Calculated properties

formula	symmetry	case	functional	remark	result	expt.
Mo3VS6Se2	Cm, #8	neutral missing Mo atom (Va_Mo) (next to 2 S and 4 Se), 24-atom supercell, referenced to the pure elements	HSE06+D3(BJ)	doubtful: it includes the strain energy of another functional's geometry	formation energy 6.26 eV	-
YScPt4Al2	P-6m2, #187	Sn at the Al position (Sn_Al), substitution level 1/8	SCAN+rVV10	-	density of states within about 0.4 eV of the Fermi level 0.470 states/eV per atom	-
Mg2PdSn2	I41/amd	(001) surface, 9.8 Å film	r2SCAN	doubtful	density of states within about 0.2 eV of the Fermi level 0.413 states/eV per atom	-
15R-ZnS	R3m, #160	Te at the S position (Te_S) (site 1 of 5), substitution level 1/15	HSE06	-	computed widest gap near the Fermi level 2.952 eV; computed gap between filled and empty levels 2.952 eV	undoped ZnS (phase not stated): band gap 3.68 eV (bulk, approximate value)
NbCo9Al2	P4/mmm, #123	neutral missing Co atom (v_Co) (site 2 of 4), 48-atom simulation cell	r2SCAN	-	density of states within about 0.4 eV of the Fermi level 0.790 states/eV per atom; spin polarisation near the Fermi level -68.20 %; net spin moment of the cell 40.39 μB; largest spin moment on one atom 1.614 μB	-
Zr3Ti3Ge2Si	P-62m, #189	-	LDA	doubtful: it includes the strain energy of another functional's geometry	formation energy -0.84 eV/atom	-
ordered In0.5Ga0.5Te	P-3m1, #164	atomically thin sheet, 2 monolayers	LDA	-	ionization energy 5.22 eV	-
MgZrIrAl	F-43m	(110) surface, 6.8 Å film	HSE06	-	work function 3.81 eV	-
BaNiCu2	R3m	(11-20) surface, 4.2 Å film	r2SCAN	-	density of states within about 0.2 eV of the Fermi level 0.570 states/eV per atom	-
MgZnGa	C2/m, #12	-	PBEsol	-	computed band gap 0.00 eV	-
Nb2CSe2	P-3m1	neutral Nb vacancy, 35-atom cell	r2SCAN+SOC	-	density of states within about 0.4 eV of the Fermi level 0.328 states/eV per atom	-
ordered Rb0.2K0.8F(010) slab	C2/m, #12	7.6 Å thick film	PBEsol	-	ionization energy 5.58 eV	-
KYbS2	-	(11-20)-oriented slab, thickness ≈ 8 Å, Cs substituted for the outermost K	PBEsol	-	work function 4.16 eV	-
Cd3Hg2Se5	Imm2	-	HSE06	-	computed band gap 0.73 eV	-
PdAuBi6	R-3, #148	-	PBEsol	-	bulk modulus 69 GPa	-
Mg2HgZn2Se5	I-4m2, #119	-	PBEsol	-	elastic constant C13 47.00 GPa; elastic constant C33 71.04 GPa; elastic constant C44 26.01 GPa; Poisson's ratio (Hill average) 0.345; longitudinal speed of sound in a polycrystal 3.941 km/s; transverse speed of sound in a polycrystal 1.919 km/s	-
Sr2GeO4	Fddd, #70	Si at the Ge position (Si_Ge), substitution level 1/4	RS-DDH	-	computed widest gap near the Fermi level 6.652 eV; computed gap between filled and empty levels 6.652 eV	-
Y6Ge2SbSe3	P-1, #2	-	HISS	-	density of states within about 0.4 eV of the Fermi level 0.166 states/eV per atom	-
AgSO4(100) slab	I-4, #82	8.8 Å thick film	LDA	-	work function 7.47 eV	-
ordered Ga0.4Al0.6N	I4/mmm, #139	Zn at the Al position (Zn_Al) (site 1 of 2), substitution level 1/15	LDA	-	computed widest gap near the Fermi level 1.732 eV; computed gap between filled and empty levels 0.000 eV	Ga0.4Al0.6N (alloy, wurtzite, P63mc): band gap 4.72 eV (film, 295 K, optical transmission)
BaSr2In3Sn3H3	R3	-	HSE06	-	density 5.521 g/cm³; mean distance to the nearest neighbour 2.352 Å; lattice constant a 8.143 Å; lattice constant c 15.97 Å; mean distance from Ba to its 3 nearest neighbours 2.820 Å; mean distance from Sr to its 3 nearest neighbours 2.700 Å	-
YInBi2	P4/mmm, #123	-	r2SCAN	-	density of states within about 0.2 eV of the Fermi level 0.476 states/eV per atom; mean Fermi velocity 7.247 10⁵ m/s	-
Nb3Ti5C8	R3m, #160	-	LDA	doubtful: it includes the strain energy of another functional's geometry	formation energy -0.86 eV/atom	-
ScTi2Co3	P4/mmm	-	SevenNet-0 (machine-learned potential)	-	formation energy -0.46 eV/atom	-